Simulation summary

## SnGeSiN4 (space group #6), +1.5% (100) biaxial strain
PBE results
volume: 13.5 Å³ per atom

## Fe3Se4 (space group #12), ferromagnetic (010) sheets with alternating magnetization
PBE results
net magnetic moment: 0.00 μB per atom
expt.: Fe3Se4 (C2/m): saturation moment per atom = 0.1671 μB (powder, experimental value quoted from Tewari 2020)

## Cs2YAgCl6 (space group #225), ε_biax = +2% in the (001) plane, all other strains zero
PBEsol results
mean distance to the nearest neighbour: 2.858 Å
shortest distance from Cl to its first shell of neighbours: 2.621 Å
longest distance from Cl to its first shell of neighbours: 2.762 Å

## Ga3AlAs4 (space group #156), +3.6% strain applied along the [0001] axis
r2SCAN results
volume: 23.4 Å³ per atom

## TaHf5 (space group P-62m)
r2SCAN results
density of states within about 0.2 eV of the Fermi level: 1.012 states/eV per atom

## Ga3PAs2 (space group P3m1), -1.5% biaxial strain in the (0001) plane
PBE results
energy relative to the unstrained cell: 5.180 meV/atom
mean in-plane stress, positive in tension: -2.502 GPa

## AlB3N4 (space group #44)
LDA results
mean electron effective mass: 0.64 electron masses

## InGaSc2N4 (space group Pm)
r2SCAN results
mean distance from the Sc site to its 4 nearest neighbours: 2.094 Å